Computed values

PBEsol predicts that CSi₃ in Fmm2 has a volume of 15 A^3/atom.
AM05 predicts that Fe4Co3Ni in P4/mmm has a volume of 11 A^3/atom.
PBE gives bcc titanium a volume of 17 A^3/atom. Experiment gives it a volume of 17.68 Å³/atom (298 K, diffraction).
PBE predicts that Si₉Sn₅ in R3m (uniaxially strained by -2.4% along [112̄0]) has a volume of 25 A^3/atom.
BLYP predicts that sodium lanthanum titanate in I4̄2m has a volume of 12 A^3/atom.
SevenNet-l3i5 (machine-learned potential) predicts that ZnSnPAs in I212121 (-1.5% uniaxial strain along [001]) has a volume of 25 A^3/atom.
PBE predicts that MoNbO₅ in Amm2 (pressurized to 6 GPa) has a volume of 13 A^3/atom.
PBE predicts that CoHf₂Ru₂Si₄ in Imm2 has a volume of 16 A^3/atom.